Formula	Symmetry	System	Theory	Remark	Result	measured
cubic BeCl₂	Pa3̄	-	PBE0	-	magnetic moment 0.0 μ_B/atom	-
MnCo3	R-3m	-	PBEsol	-	average current spin polarisation with electron–phonon scattering alone 61 %; maximum spin polarization of the phonon-limited current over all directions 64 %; absolute value of the average spin polarisation of the phonon-limited current 61 %; smallest principal value of the phonon-limited resistivity tensor at 300 K 12.37 μΩ·cm	-
tetragonal AlHg₂CuTe₄	I4̄2m	temperature: 300	r2SCAN	-	lattice contribution to the c-axis thermal conductivity at 300 K from Boltzmann transport theory at the r2SCAN level 1.02 W/mK	-
alpha-MoO₃	-	-	r2SCAN	-	maximum zone-center phonon frequency without the nonanalytic correction 1059 cm-1; Raman shift of the strongest line from 120 to 400 cm⁻¹ 277 cm-1; differential Raman cross-section per unit volume of the most intense peak between 120 and 400 cm⁻¹ 572.7 10⁻⁹ per cm and steradian; Raman area ratio A_peak/A_total (strongest peak within 120–400 cm⁻¹ over full spectrum) 7 %; Raman efficiency summed over all non-longitudinal modes between 120 and 400 cm⁻¹ 2180.7 10⁻⁹ per cm and steradian	highest zone-centre phonon 996 cm⁻¹ (298 K, b_u Mo-O1 stretch, infrared spectroscopy)
2H-WS2	P63/mmc	-	r2SCAN+rVV10, Reuss's bound at 300 K	-	r2SCAN Reuss-averaged bulk modulus at 300 K 32.7 GPa	bulk modulus 61 GPa
orthorhombic AlGe₈Sb	Pmn2₁	-	HSE06	-	computed band-gap energy 0.6 eV	-
GaGe2SbTe6	P-31c	-	r2SCAN's bands fitted to HSE06's (with spin-orbit coupling)	-	bandgap of the input band structure (HSE06 with SOC) 0.73 eV	-
tetragonal GeTa₈TeO₂₅	I4̄	(120) facet	r2SCAN	perhaps lowered by a distortion	specific surface energy 1.4 J/m^2	-
monoclinic VTeCl₃OF₄	Cm	-	r2SCAN+rVV10	-	magnetic moment 0.0 μ_B/atom	-
α-PbO2-type MgF₂	-	-	HSE06	-	computed band-gap energy 9.6 eV	MgF2 (P42/mnm): band gap 12.4 eV (reflectance)
orthorhombic FeB₄	Pnnm	-	r2SCAN	-	E_f -0.1 eV atom⁻¹	-
rhombohedral Si₄BC₄P	R3m	-	r2SCAN+rVV10	-	bulk modulus K 214 GPa	-
tetragonal AlCo₆Ge	P4/mmm	(001) facet	r2SCAN	-	specific surface energy 2.3 J/m^2	-
Eu2Cu9In8	R-3m	-	a learned potential, on a structure that the potential relaxed and DFT didn't	-	mean atomic volume of the structure optimised with a machine-learned potential and not with DFT 18.04 Å^3/atom; ΔEf with both energy and relaxation from an ML potential instead of DFT -0.202 eV atom⁻¹; machine-learned force field energy above the hull of competing phases (MLFF-optimised geometry, not optimised by DFT) 36 meV per atom	-
tetragonal Ni₃K₄F₁₀	I4/mmm	(001) facet	r2SCAN+U	-	IP 5.8 eV	-
hexagonal ordered Ta₀.₅Nb₀.₅C	P6₃/mmc	-	derived from Eliashberg theory (on r2SCAN's linear response, with PBEsol's spin-orbit correction)	-	thermodynamic critical field Hc at 0 K 0 mT	-
monoclinic YAsO₄	P2₁/c	-	Boltzmann equation in r2SCAN	-	wave-like tunneling fraction of the lattice thermal conductivity at 300 K from the Boltzmann transport equation with r2SCAN 15.00 %; max-to-min anisotropy ratio of the phonon thermal conductivity at 300 K from r²SCAN BTE calculations 1.11; lowest directional κL at 300 K (r2SCAN, phonon BTE) 3.00 W/mK; r2SCAN Boltzmann-equation mean phonon linewidth relative to frequency at 300 K 2.20 %; r2SCAN BTE lattice thermal conductivity at 300 K, averaged over x, y and z 3.12 W/mK	-
monoclinic NbMn₃O₈	P2	-	r2SCAN+U	-	bulk modulus K 199 GPa	-
BaB4O7	Pmn21	-	r2SCAN with the gap of HSE06, with independent particles	-	largest principal value of the long-wavelength refractive index n∞ 1.74; single-oscillator energy E0 15.3 eV	-
rhombohedral GaMgAsS	R3m	-	HSE06	-	HSE06 minimum same-k energy spacing from the lowest conduction band to the next near the conduction band minimum (up to 5 eV) 1.20 eV	-
V2MoN3	P-62m	(21-30) surface	r2SCAN	-	specific surface energy 3.0 J/m^2	-
SrMg5P4	P-3m1	-	r2SCAN	-	magnetic moment 0.0 μ_B/atom	-
2H-MoSe₂	-	-	r2SCAN+rVV10	-	E_f -0.8 eV atom⁻¹	formation enthalpy -234.4 kJ/mol (298 K, fluorine combustion calorimetry)
HfZr7O12S4	P21	-	r2SCAN	-	magnetic moment 0.0 μ_B/atom	-
cubic RhGe₂	Fm3̄m	-	r2SCAN	-	D_calc 8.09 g/cc; ΔE vs. competing phases 90 meV per atom; cohesive energy 4.68 eV atom⁻¹; total DOS at the Fermi energy 0.37 per eV per atom	-
PbTi2SnW2O12	P1	-	r2SCAN	-	volume per atom 12 Å^3/atom	-
Co2Ni13	P-1	(2-10) surface	r2SCAN	-	specific surface energy 2.2 J/m^2	-
rhombohedral NpLa₂O₄S	R3̄m	-	r2SCAN+U	-	volume per atom 17 Å^3/atom	-
CaMnO3	Cmcm	(011) surface	r2SCAN+U	-	specific surface energy 1.4 J/m^2	-
cubic GaIn₂O₄	Fd3̄m	-	r2SCAN+rVV10	-	shear modulus 50 GPa; elastic modulus 136 GPa	-
PaSn4	I4/m	(231) surface	r2SCAN	-	work function φ 4.1 eV	-
monoclinic Ga₂AgSi₂AsP₄	P2₁	-	HSE06	-	lattice thermal conductivity κa at 300 K (Boltzmann transport, HSE06 hybrid functional) 11.81 W/mK; bb component of the lattice thermal conductivity tensor at 300 K (BTE with HSE06 force constants) 13.50 W/mK; lattice thermal conductivity along the c axis at 300 K (BTE, HSE06) 11.58 W/mK; HSE06 BTE mean free path Λ50 at 50% thermal conductivity accumulation at 300 K 412.9 nm; average lattice thermal conductivity without isotope scattering at 300 K from the Boltzmann transport equation using HSE06 12.36 W/mK; τ_4ph⁻¹/τ_tot⁻¹ for heat-carrying phonons at T = 300 K (HSE06, Boltzmann equation) 6.0 %	-